Calculated properties

Formula  Space group  Functional  Remark  Result  measured
CuTaO3  No. 12  HSE  -  formation energy -2.20 eV per atom  -
CaHf2SiO7  No. 63  HSEsol  -  formation energy -3.47 eV per atom  -
Th3GeSi4  No. 38  r²SCAN  -  magnetic moment 0.00 μB per atom  -
GeTeSe  I212121  DD-r²SCANH with spin-orbit coupling  -  calculated band gap 1.28 eV  -
BaThSbS  No. 129  LDA  -  shear modulus 33 GPa; Young's modulus 86 GPa  -
Cr3Te4  I-43m  r²SCAN  -  volume 25.6 Å³ per atom  -
Ga2HfTeSe3  P3m1  r²SCAN+rVV10  -  shear modulus 18 GPa; Young's modulus 45 GPa  -
BaCoN  No. 62  r²SCAN  -  largest atomic moment 1.55 μB; magnetisation 0.33 T; size of the spin polarisation at Fermi level 54 %; lead of parallel spins over the best other order 7 meV per magnetic atom  -
Li3Al5Te8(110) surface  No. 1  r²SCAN+rVV10  may be polar  surface energy 0.49 J/m²  -
hexagonal Al4SiC4  -  HSE  -  calculated least direct gap 2.66 eV  smallest direct gap 3.2 eV (hexagonal wurtzite-type Al4SiC4, phase modulated spectroscopic ellipsometry)
Ca2Th3Ge3(10-12) surface  No. 193  GGA-PBEsol  -  surface energy 0.96 J/m²  -
Li2Sr3B26  Cmmm  r²SCAN  -  magnetic moment 0.00 μB per atom  -